Task: estimate the BEEF-vdW result for Ba2TlTaO6 (Fm-3m).
Answer: maximum zone-centre vibrational frequency of the computational cell 763.6 cm^-1

Experimentally, MgSe (Fm-3m) has a refractive index of 2.44 (rock salt, at 589 nm).
Task: estimate the HSE06+BSE result for B1 MgSe.
Answer: real part of the complex refractive index at 589 nm with excitonic effects 2.788

Q: What does PET-OMat-S (machine-learned potential) give for orthorhombic Sn4AuPdMg2Ba4 (Imm2, No. 44)?
A: The heat of formation is -0.58 eV per atom.

Q: What does optB88-vdW give for Pd3Zn (P-6m2)?
A: The density of states within about 0.2 eV of the Fermi energy is 0.874 states/eV per atom and the average v_F is 3.653 10⁵ m/s.

Q: What does HSEsol+SOC give for hexagonal SnInSb (P63mc, No. 186) (-2.4% uniaxial strain along [0001])?
A: The mean atomic volume is 28.2 Å³/atom.

Experimentally, InN (P63mc) at ambient pressure has a volume of 15.39 Å³/atom (diffraction).
Q: What does AM05 give for zinc-blende InN (at 5 GPa)?
A: The mean atomic volume is 15.0 Å³/atom.

Task: estimate the DFT (r2SCAN) result for monoclinic AgMgF4 (P21/c, No. 14).
Answer: density of states within about 0.4 eV of the Fermi energy 0.301 states/eV per atom

Task: estimate the PET-MAD-S 1.6 (machine-learned potential) result for RaAuTeF (P4/nmm) (remark: doubtful: it relaxed to a cell whose proportions differ from the given one's by over 8%).
Answer: wavenumber of the lowest-lying optical phonon at the Brillouin zone centre (negative if imaginary) -32.23 cm^-1